Within GGA-PBEsol, a two-dimensional crystal of Ge2N2Te (remark: doubtful) is found to have an electronic DOS in a window of about ±0.2 eV centered on the Fermi energy of 0.579 states/eV per atom.

trigonal ZnSiBi2 (No. 156) was studied in DFT-LDA (remark: doubtful: it includes the strain energy of another functional's geometry), where its formation enthalpy equals 0.33 eV atom⁻¹.

Within GGA-PBE, rhombohedral GaP (No. 166) (+3.6% (0001) biaxial strain) is found to have a computed bandgap of 0.59 eV. In the lab, unstrained GaP (phase not stated) shows a band gap of 2.26 eV (near room temperature).

Within GGA-PBEsol, rhombohedral ZrSnS2 (No. 166) (under 2 GPa) is found to have a (V − V_0)/V_0 of -3.610 %.

Within SevenNet-0 (machine-learned potential), trigonal AuBNBr (No. 156) (remark: doubtful: it includes the strain energy of another functional's geometry) is found to have a formation enthalpy of 0.56 eV atom⁻¹.

Within PET-MAD-S 1.6 (machine-learned potential), Sc3AlN4 (R-3m) is found to have a formation enthalpy of -2.00 eV atom⁻¹.

Within RPBE+D3, wurtzite InSb (P63mc) is found to have a V/N of 35.6 Å³ per atom. Experiment gives InSb (F-43m) a volume of 34.12 Å³/atom (diffraction).

Al2PAs (P-4m2) was studied in GGA-PBE, where its V/N equals 22.2 Å³ per atom.